Calculated properties

At the HSE06@PBE level, a (100) slab of ordered Ge₀.₂Si₀.₈ (space group C2/m) (H-terminated 5.6 Å slab) shows a calculated band gap of 2.60 eV. Experimentally, Ge0.2Si0.8 (alloy, amorphous) has an optical gap of 1.62 eV (film, hydrogenated (a-Si1-xGex:H), glow discharge).
According to DFT (PBE), the (11-20) surface of Ga3NPAs (space group P3m1) (5.6 Å film) has a calculated band gap of 0.82 eV.
According to DFT (PBE), the (010) surface of PtNiGe2 (space group P21/c) (14.8 Å film) has a calculated band gap of 0.00 eV.
At the DFT (PBEsol) level, the yttrium scandium indium nitride YScIn₂N₄ (space group Pmm2) shows a calculated band gap of 1.43 eV.
At the WC level, a (010)-oriented film of ordered Ta₀.₂₅Nb₀.₇₅Ru (about 12 Å thick, orientation given in the ordered crystal's axes, with tungsten in place of the outermost niobium) shows a calculated band gap of 0.00 eV.
According to revPBE+D3(BJ), germanium dioxide (GeO₂) (space group I4₁/amd) has a calculated band gap of 2.72 eV. In the lab, GeO2 (rutile, P42/mnm) shows a band gap of 4.68 eV (10 K, optical absorption).
At the hybrid DFT (HSE06) level, DyNbO4 (space group P2/c) shows a calculated band gap of 4.70 eV. Experiment gives DyNbO4 (monoclinic fergusonite, C2/c) a band gap of 4.9 eV (powder, 300 K, diffuse reflectance).
According to DFT (r2SCAN), a (11-20) slab of palladium(II) selenide (PdSe) (space group P6₃/mmc) (d_slab = 3.8 Å) has a calculated band gap of 0.00 eV. In experiments on PdSe (B34, P42/m), the band gap is 0.2 eV (polycrystal, thermal gap, n-type).
At the PBEsol0 level, ordered CdTe₀.₂₅Se₀.₇₅ (space group P-43m) shows a calculated band gap of 1.90 eV.
At the HSE06@PBE level, a (100) slab of β-gallium oxide (d_slab = 18.2 Å) shows a calculated band gap of 3.68 eV. In experiments on bulk Ga2O3 (β, C2/m), the optical gap is 4.7 eV (single crystal, (100) face, UV transmission).
At the hybrid DFT (HSE06) level, the sodium barium indium phosphide NaBaIn₃P₄ (space group P-43m) (remark: doubtful: the step to a band edge, which was taken from another method's bands, may not hold here) shows a calculated band gap of 0.50 eV.
At the HSE06@PBE level, a (100)-oriented film of sodium hydrosulfide (NaHS) (about 11 Å thick, orientation given in the ordered crystal's axes, with silver in place of the outermost sodium) shows a calculated band gap of 2.91 eV.
According to hybrid DFT (HSE06), a (10-11) slab of titanium dioxide (TiO₂) (space group P6₂22) (d_slab = 7.8 Å) has a calculated band gap of 5.08 eV. Experiment gives TiO2 (TiO2(B)) a band gap of 3.0 eV (n-type).
At the HSE06@PBE level, the (001) surface of rock-salt NaBr (space group Fm-3m) (9.1 Å film) shows a calculated band gap of 5.31 eV. Experimentally, bulk NaBr (Fm-3m) has a band gap of 7.7 eV (single crystal).
At the SCAN level, Ti₂Pt₂SnPb intermetallic (space group P-4m2) shows a calculated band gap of 1.01 eV.
According to DFT-LDA, a (11-20) slab of HfNbCN (space group R3m) (d_slab = 6.3 Å) has a calculated band gap of 0.00 eV.